Computed values

Calculations on LiGeS2 [Pbam] with HSE06 hybrid DFT yield a V/N of 22 Å3/atom.
With r2SCAN meta-GGA, we obtain for tetragonal Ca2MnAsN [No. 123] a ΔEf of -1.1 eV atom⁻¹.
Calculations on a (01-11)-oriented surface of trigonal Ru2PtSn6 [No. 164] with r2SCAN meta-GGA yield a work function Φ of 4.4 eV.
Calculations on trigonal Cr2TiO8 [No. 164] with r2SCAN+rVV10 yield a ΔEf of -2.2 eV atom⁻¹.
With r2SCAN+rVV10, we obtain for Hf3Sn5O16 [C2] a computed energy gap of 3.5 eV.
With r2SCAN+rVV10, we obtain for the neutral v_{Cd} defect in tetragonal CdAl2GeAs4 [No. 82] a net magnetic moment of the vacancy supercell relative to the pristine supercell of 0.00 μ_B.
With r2SCAN+rVV10, we obtain for tetragonal KNb2W13Bi2 [No. 129] (spin-paired calculation) a V/N of 20 Å3/atom.
Calculations on trigonal YCuTe2 [No. 164] with HSE06 hybrid DFT yield a computed energy gap of 1.5 eV. In experiments on YCuTe2 (low-temperature trigonal, P-3m1), the band gap is 0.6 eV (ceramic).
Calculations on TlTaF8 [Fmm2] with r2SCAN+rVV10 yield a magnetic moment of 0.0 μB/atom.
Calculations on monoclinic Zr4N5 [No. 12] with r2SCAN meta-GGA yield an elastic shear modulus of 123 GPa and a Young's modulus of 311 GPa.
Calculations on a (21-2)-oriented surface of monoclinic Tl3PmCl6 [No. 14] with r2SCAN+rVV10 (remark: perhaps lowered by a distortion) yield a surface energy of 0.3 J/m2.
Calculations on monoclinic LaYO3 [No. 12] with DFT (PBEsol) yield a V/N of 15 Å3/atom.